Calculations on GeSiSe3 (C2/m) with r2SCAN+rVV10 yield a ΔHf of -0.34 eV per atom. Calculations on ZnBe3Te4 (P-43m, cubic) with r2SCAN+rVV10 yield a ΔHf of -0.46 eV per atom. Calculations on wurtzite BeS with HSE yield a ΔHf of -1.19 eV per atom. When BeS (sphalerite, F-43m) is measured, the formation enthalpy is -56.1 kcal/mol, or -1.22 eV/atom (powder). Calculations on CaV2O6 (Pbcn) with r2SCAN+U yield a ΔHf of -2.68 eV per atom. Experiment gives CaV2O6 (C2/m) a formation enthalpy of -2330 kJ/mol (298 K). Calculations on TiNb3Te3I5 (R3m) with r2SCAN+rVV10 yield a ΔHf of -0.67 eV per atom. With HSE, we obtain for CdZnTeS (Pca21) a ΔHf of -0.70 eV per atom. With GGA-PBEsol, we obtain for Cs2RbH3 (P-3m1, trigonal) a ΔHf of -0.16 eV per atom. Calculations on YAl3O6 (C2/m, monoclinic) with r²SCAN yield a ΔHf of -3.40 eV per atom. Calculations on TlPb6MnFeSi6O21 (R-3, rhombohedral) with r²SCAN yield a ΔHf of -2.20 eV per atom. Calculations on K2Ti4O9 (P21/m, monoclinic) with r2SCAN+U yield a ΔHf of -3.09 eV per atom. With r²SCAN, we obtain for beta-Li3N a ΔHf of -0.43 eV per atom. As measured, Li3N (P6/mmm) has a formation enthalpy of -164.6 kJ/mol (298 K). Calculations on GaN (P4/nmm) with r2SCAN+rVV10 yield a ΔHf of 0.08 eV per atom. As measured, GaN (P63mc) has a formation enthalpy of -100 kJ/mol.